Task: estimate the DFT-LDA result for magnesium aluminum selenide (Mg₂Al₂Se₅) (space group P-3m1).
Answer: calculated E_gap 1.1 eV

Q: What does DFT-LDA give for nickel germanide (Ni₃Ge) (space group Fm-3m)?
A: The mean density of states in a window of roughly ±0.2 eV centred on EF is 0.649 states/eV per atom and the mean carrier speed at the Fermi energy is 4.708 10⁵ m/s.

Q: What does r²SCAN give for intermetallic Nb₄CoPt₃Al₄ (space group Pm)?
A: The mean density of states in a window of roughly ±0.4 eV centred on EF is 0.563 states/eV per atom.

Q: What does GGA-PBEsol give for sodium hexafluorochromate(III) (space group P-31c) (remark: without LO-TO splitting)?
A: The highest phonon wavenumber at q = 0 (without LO–TO splitting) is 596 1/cm.

Q: What does TPSS give for aluminum silicide (Al₆Si₅) (space group R-3c) (-1% uniaxial strain along [0001])?
A: The cell volume per atom is 19 Å³ per atom.

As measured, unstrained Ru (P63/mmc) has a volume of 13.57 Å³/atom (diffraction).
Q: What does r²SCAN give for face-centered cubic ruthenium (+1% biaxial strain in the (111) plane)?
A: The cell volume per atom is 14 Å³ per atom.

Q: What does SevenNet-l3i5 (machine-learned potential) give for manganese germanide (Mn₅Ge₃) (space group I4/mcm)?
A: The formation energy from the elements is -0.1 eV/atom.

Q: What does MACE-MPA-0 (machine-learned potential) give for CrFe2Ni9 (space group P4/mmm)?
A: The elastic stiffness coefficient c44 is 132.6 GPa, the VRH Poisson's ratio is 0.280, the longitudinal sound velocity vl (polycrystalline) is 6.377 km/s, the vt (polycrystal) is 3.524 km/s and the Debye temperature derived from elastic moduli is 522.4 K.